DFT results

Calculations on Li3Ca2N2 (R-3m) with r2SCAN yield an atomic volume of 16 Å³/atom.
Calculations on Y2Pd2O7 (Fd-3m) with r2SCAN yield an atomic volume of 12 Å³/atom.
Calculations on dolomite-type BaTi(BO3)2 (R-3) with r2SCAN yield an atomic volume of 12 Å³/atom. In experiments on BaTi(BO3)2 (R-3), the volume is 11.92 Å³/atom (diffraction).
Calculations on FeCo6Ga5 (Cmmm) with r2SCAN yield an atomic volume of 12 Å³/atom.
With r²SCAN+U, we obtain for Lu2CrSbO7 (Imma) an atomic volume of 12 Å³/atom.
With r²SCAN+rVV10, we obtain for CsSb2O6 (Fd-3m) an atomic volume of 15 Å³/atom.
Calculations on Mn3Co4Ge6 (Cmm2) with r2SCAN yield an atomic volume of 13 Å³/atom.
With r2SCAN, we obtain for Fe2Pd (P4/nmm) an atomic volume of 13 Å³/atom.